Simulation summary

DFT-r2SCAN predicts that Ga2AlP3 [I-4m2] has a hole conductivity effective mass (directional harmonic mean) of 0.272 mₑ, a Voigt–Reuss–Hill shear modulus of 55.52 GPa, a polycrystalline Young's modulus (Hill) of 137.8 GPa, a C11 of 172.8 GPa and a C12 of 30.65 GPa.
GFN1-xTB (tight binding) gives 4H-elemental silicon (ε_biax = +2% in the (11-20) plane) a hole conductivity effective mass (directional harmonic mean) of 0.403 mₑ, an E_strained − E_unstrained of 8.995 meV/atom and an average in-plane stress (tensile positive) of 3.173 GPa. In the lab, unstrained Si (Fd-3m) shows a hole mass of 0.52 m_e (density-of-states, heavy and light bands, split-off band excluded).
DFT-r2SCAN predicts that hcp yttrium (at a pressure of 1.5 GPa) has a near-Fermi-level density of states (DOS, window half-width ≈ 0.2 eV) of 1.776 states/eV per atom.
MACE-MPA-0 (machine-learned potential) predicts that sodium iron arsenide [P4/nmm] (ε_biax = -2.4% in the (001) plane) has a volume per atom of 16.3 A^3/atom.
DFT-PBEsol gives YSc2AlN4 [Cm] (ε_biax = -1.5% in the (100) plane) (remark: doubtful: the gap is so narrow that the bands may be inverted) a hole conductivity effective mass (directional harmonic mean) of 0.488 mₑ.
PW91 gives GaAl3N4 [Cm] (+1% biaxial strain in the (001) plane) a theoretical min. direct gap of 3.385 eV. In experiments on Al0.75Ga0.25N (alloy, wurtzite, P63mc), the band gap is 5.25 eV (film, 300 K, deep-UV photoluminescence).
r2SCAN+D4 predicts that Ag4CuAl5 [P-6m2] (+1.12% shear deformation between [11-20] and [0001]) has a theoretical E_gap of 0.00 eV.
PET-OMAD-S+D3(BJ) (machine-learned potential) gives AgBiO2 [Pmc21] (+2% biaxial strain in the (001) plane, other dimensions held) (remark: doubtful: it relaxed to a cell whose proportions differ from the given one's by over 8%) an E_strained − E_unstrained of 7.370 meV/atom and an average in-plane stress (tensile positive) of 3.847 GPa.
PET-MAD-S 1.6 (machine-learned potential) predicts that lonsdaleite germanium (remark: without LO-TO splitting) has a highest Γ-point phonon frequency of 290 cm^-1. In the lab, it shows a highest zone-centre phonon of 299 cm⁻¹ (4-layer polytype, powder, Raman).
DFT-PBE gives fluorite-type cobalt disilicide (+4.5% shear deformation between [001] and [110]) a near-Fermi-level density of states (DOS, window half-width ≈ 0.2 eV) of 0.358 states/eV per atom, an average Fermi velocity of 7.110 10⁵ m/s, an E_strained − E_unstrained of 7.511 meV/atom and a shear component of the stress tensor of 3.994 GPa.
mBJ gives AuBiCl4 [C2/m] (remark: doubtful) a hole conductivity effective mass (directional harmonic mean) of 2.860 mₑ.
DFT-PBEsol predicts that MnCoB2 [I-4m2] has a volume per atom of 7.8 A^3/atom.
DFT-PBEsol gives LiTiV2O6 [Cm] a total magnetic moment per atom of 0.30 μB/atom.
DFT-PBE gives PbSnS2 [R-3m] a lowest optical phonon frequency at Γ (imaginary shown as negative) of 33.06 cm^-1.
DFT-PBEsol predicts that ordered AlAs0.75Sb0.25 [Cm] (ε_biax = +4.5% in the (010) plane) has an a of 14.22 Å, a unit-cell parameter b of 4.009 Å, a lattice parameter c of 7.427 Å, a ρ of 3.621 g/cm^3, a mean distance to the closest neighbouring atom of 2.529 Å and a min. As–1NN distance of 2.497 Å.
DFT-PBEsol gives wurtzite zinc telluride [P6_3mc] a volume per atom of 27.9 A^3/atom. Measurements on ZnTe (P63mc) find a volume of 27.59 Å³/atom (diffraction).